Calculated properties

PBE+D3(BJ) run on ordered NbW₀.₅Mo₀.₅S₄ (Pmm2, no. 25) finished: bulk modulus B = 58 GPa
PET-OMat-S (machine-learned potential) run on ordered HgSe₀.₅Te₀.₅ (R3m, no. 160) finished: bulk modulus B = 36 GPa
PBEsol run on Mn3 Pt1 (Pm3̄m, no. 221), on the lattice of PtNi3 finished: bulk modulus B = 283 GPa
r2SCAN run on AgTl4 (Im-3m), at 2 GPa finished: bulk modulus B = 42 GPa
r2SCAN run on beta-cobalt finished: bulk modulus B = 208 GPa; vs experiment: bulk modulus = 182 GPa (300 K)
EAM (force field) run on iron palladium (FePd) (Pm3̄m, no. 221) (remark: not the ground state) finished: bulk modulus B = 170 GPa
PET-OMat-S (machine-learned potential) run on Al5 Co1 (P2/m, no. 10) finished: bulk modulus B = 100 GPa
r2SCAN+D3(BJ) run on B1 In1 N2 (P4̄m2, no. 115) finished: bulk modulus B = 226 GPa
SevenNet-0 (machine-learned potential) run on CsCl-type MgPd finished: bulk modulus B = 93 GPa
Stillinger-Weber (force field) run on zinc-blende mercuric telluride finished: bulk modulus B = 42 GPa; vs experiment: bulk modulus = 42.3 GPa (zincblende)
PET-OMat-S (machine-learned potential) run on Hf1 O4 Sn1 (Cmmm, no. 65) finished: bulk modulus B = 189 GPa
PBEsol run on L12 La₃In finished: bulk modulus B = 44 GPa